DFT results

Compound & Space group & System & Functional & Remark & Result & experimental value \\
\hline
AlGa$_2$PAs$_2$ & P3m1 & - & PBEsol & - & unit-cell parameter a 3.957 Å; lattice parameter c 9.687 Å; ρ 4.390 g/cc; average distance from each atom to its closest neighbor 2.406 Å; shortest P–X distance (X in the first shell) 2.366 Å; distance from phosphorus to the furthest atom in its first coordination sphere 2.399 Å & - \\
AuLiAs$_2$ & C2/m & - & r2SCAN & doubtful & unit-cell parameter a 9.317 Å & - \\
Ba4O3 & P-43m & +1.2% biaxial strain in the (111) plane & HSE06 & - & unit-cell parameter a 6.076 Å; ρ 4.423 g/cc; average distance from each atom to its closest neighbor 2.557 Å; shortest Ba–X distance (X in the first shell) 2.553 Å; distance from barium to the furthest atom in its first coordination sphere 2.582 Å; relative change in the (111) interplanar spacing -1.129 % & - \\
CuNiSb$_2$ & P$\bar{3}$m1 & - & PBEsol & - & unit-cell parameter a 4.043 Å; lattice parameter c 5.054 Å; ρ 8.488 g/cc; average distance from each atom to its closest neighbor 2.566 Å & a = 4.057, c = 5.134 Å (300 K, synchrotron powder XRD) \\
CaClI & C2/m & 1.5 GPa & HSE06+D3 & - & unit-cell parameter a 13.63 Å; b-axis lattice constant 4.279 Å; lattice parameter c 7.241 Å; ρ 3.450 g/cc; average distance from each atom to its closest neighbor 2.842 Å; shortest I–X distance (X in the first shell) 3.088 Å & - \\
tetragonal lead titanium oxide & P4mm & uniaxially strained by +0.75% along [110] & r2SCAN & - & unit-cell parameter a 3.888 Å; ρ 7.771 g/cc; average distance from each atom to its closest neighbor 1.999 Å; shortest Pb–X distance (X in the first shell) 2.504 Å; distance from lead to the furthest atom in its first coordination sphere 2.812 Å; average lateral strain -0.680 % & unstrained PbTiO3 (P4mm): density 7.9 g/cm³ (single crystal); unstrained PbTiO3 (tetragonal perovskite, P4mm): a = 3.899, c = 4.153 Å \\
RuNb$_{11}$ & Immm & - & r2SCAN & - & unit-cell parameter a 4.677 Å; b-axis lattice constant 6.561 Å; lattice parameter c 13.72 Å; ρ 8.856 g/cc; average distance from each atom to its closest neighbor 2.788 Å & - \\
LaIBr$_2$ & Cmc2$_1$ & uniaxially strained by +2% along [100] & r²SCAN+D3(BJ) & - & unit-cell parameter a 4.380 Å; b-axis lattice constant 13.38 Å; lattice parameter c 9.534 Å; ρ 5.062 g/cc; average distance from each atom to its closest neighbor 3.093 Å; shortest I–X distance (X in the first shell) 3.313 Å & - \\
Ni$_2$Ti & Fd$\bar{3}$m & - & r2SCAN & - & unit-cell parameter a 6.646 Å; ρ 7.479 g/cc; average distance from each atom to its closest neighbor 2.485 Å; shortest Ni–X distance (X in the first shell) 2.350 Å; distance from nickel to the furthest atom in its first coordination sphere 2.350 Å & - \\
Sn$_2$Pb$_3$MgTe$_6$ & C2/m & 2 GPa & HSE06 & - & unit-cell parameter a 19.39 Å; b-axis lattice constant 4.441 Å; lattice parameter c 8.911 Å; ρ 7.349 g/cc; average distance from each atom to its closest neighbor 3.076 Å; shortest Mg–X distance (X in the first shell) 2.969 Å & - \\
layered lithium cobaltate & R$\bar{3}$m & uniaxially strained by +1.2% along [1$\bar{1}$00] & r2SCAN & - & unit-cell parameter a 2.832 Å; lattice parameter c 13.91 Å; ρ 5.083 g/cc; average distance from each atom to its closest neighbor 1.957 Å; shortest Co–X distance (X in the first shell) 1.915 Å; distance from cobalt to the furthest atom in its first coordination sphere 1.924 Å & unstrained LiCoO2 (HT-LCO, layered, R-3m): a = 2.816, c = 14.08 Å; unstrained LiCoO2 (layered rhombohedral, R-3m): density 5.05 g/cm³ \\
MgCd2HgSeTe3 & Cm & - & HSE06 & - & unit-cell parameter a 16.84 Å; b-axis lattice constant 4.560 Å; lattice parameter c 7.852 Å; ρ 5.678 g/cc; average distance from each atom to its closest neighbor 2.736 Å; ∠(a, c) of the conventional cell 117.8 degrees & - \\
GaF3 & R-3c & - & PBEsol & - & unit-cell parameter a 4.987 Å; lattice parameter c 13.13 Å; ρ 4.462 g/cc; average distance from each atom to its closest neighbor 1.900 Å; average distance from Ga to its 6 nearest neighbors 1.900 Å & a = 5, c = 12.97 Å (VF3 type), density 4.47 g/cm³ (trigonal, heated in F2 at 630 C) \\
Nb$_2$HfSnS$_8$ & P2/m & - & rVV10 & - & unit-cell parameter a 6.358 Å; b-axis lattice constant 3.565 Å; lattice parameter c 11.60 Å; ρ 4.671 g/cc; average distance from each atom to its closest neighbor 2.525 Å; ∠(a, c) of the conventional cell 90.43 degrees & - \\
AlInCdSe$_3$Te & P1 & uniaxially strained by +3.6% along [100] & r2SCAN & - & unit-cell parameter a 6.099 Å; b-axis lattice constant 5.892 Å; lattice parameter c 7.070 Å; ρ 4.959 g/cc; average distance from each atom to its closest neighbor 2.510 Å; shortest Al–X distance (X in the first shell) 2.409 Å & - \\
CaY2SnO6 & R3 & - & r2SCAN & - & unit-cell parameter a 5.678 Å; lattice parameter c 14.92 Å; ρ 5.174 g/cc; average distance from each atom to its closest neighbor 2.137 Å & - \\